EuIBr (Pnma): calculated and measured properties

Volume. Measurements give 32.41 Å³/atom (293 K, diffraction). Calculations give 33.91 Å³/atom with PBE+U, 31.92 Å³/atom with r2SCAN+rVV10 and 33.26 Å³/atom with PBE.